First-principles data

Within revPBE, B20 iron monosilicide is found to have a length of lattice vector a of 4.467 Å. As measured, FeSi (P213) has a = 4.483 Å.
Within BLYP, 1T-chromium ditelluride [P3̄m1, #164] is found to have a length of lattice vector a of 3.943 Å and a lattice parameter c of 6.732 Å. Experiment gives it a = 3.788, c = 6.103 Å (powder X-ray diffraction).
PGO [P3, #143] was studied in BEEF-vdW, where its length of lattice vector a equals 10.512 Å and its lattice parameter c equals 11.006 Å. As measured, Pb5Ge3O11 (P3) has a = 10.229, c = 10.663 Å (298 K, diffraction).
C15 GdFe₂ [Fd3̄m, #227] was studied in r2SCAN+rVV10, where its length of lattice vector a equals 7.345 Å. In experiments on it, a = 7.43 Å (MgCu2 type, powder, X-ray diffraction).